- GaOF (R3m, No. 160), P = 6 GPa: HSE06+D3 calculated band gap 5.57 eV
- BeZnTe₂ (P-4m2, No. 115), ε = +1.6% along [110], all other strain components zero: HSE06 calculated band gap 2.58 eV
- Ti₄Mg₃ (P6/mmm, No. 191): SCAN calculated band gap 0.00 eV
- 15R-carborundum (R3m, No. 160), uniaxial strain ε = -0.8% along [11-20]: r²SCAN calculated band gap 2.24 eV [measured: unstrained SiC (15R, R3m): band gap 3.05 eV (indirect, exciton gap)]
- CrMo₂Si (Ama2, No. 40): HSE12s+SOC calculated band gap 0.00 eV
- Sr3CaO8 (P2): HSE06 calculated band gap 5.11 eV
- Sc2MgO4 (R3m): HSE06 calculated band gap 4.60 eV
- MgTiCuZn (F-43m): HISS calculated band gap 0.00 eV
- CsNaS (P4/nmm): DD-PBE0 calculated band gap 4.19 eV
- TaNb₂C (P6₃/mmc, No. 194): HSE06 calculated band gap 0.00 eV
- Rb2InSbI6 (R3), at 1 GPa: HISS+SOC calculated band gap 0.36 eV
- CaSn₂Se₃ (Immm, No. 71), +0.75% shear, axes [001] and [010]: HSE06 (remark: doubtful: the cell may not be fully relaxed) calculated band gap 0.81 eV
- VS (vanadium(II) sulfide) (P-6m2, No. 187): HSE12 calculated band gap 0.00 eV
- Ag2SiSe3 (Cmc21): LDA calculated band gap 0.36 eV
- Pb₅C₄Ge (I-4m2, No. 119), +1% (001) biaxial strain, out-of-plane dimension fixed: HSE06 calculated band gap 0.00 eV
- BaMg₂Sb₂O₈ (R-3, No. 148), using the BaMg₂As₂O₈ cell parameters: HSE06 calculated band gap 4.11 eV
- Zr₄TeSe₃ (I4mm, No. 107): r2SCAN+D3(BJ)-ATM calculated band gap 0.00 eV
- tetragonal lanthanum orthovanadate: HSE06 calculated band gap 4.68 eV [measured: LaVO4 (monoclinic monazite, P21/c): band gap 3.5 eV (powder)]
- In4Al2N3Sb3 (P3m1): HSE06 calculated band gap 0.00 eV
- W₂AlGaS₈ (Cm, No. 8), +4.5% shear, axes [010] and [100]: HSE06 calculated band gap 0.48 eV
- TiMoSi₃C₅ (P3m1, No. 156): PBEsol calculated band gap 0.00 eV
- Cu₂CoGeSe₄ (I-42m, No. 121), using the Cu₂CoSnSe₄ cell parameters: HSE06 calculated band gap 0.64 eV
- Hf₃Pt₂SSe₉ (P3m1, No. 156), uniaxial strain ε = +1% along [1-100]: HSE06 calculated band gap 0.72 eV
- Ta₃VC₄ (Pm-3m, No. 221): BEEF-vdW calculated band gap 0.00 eV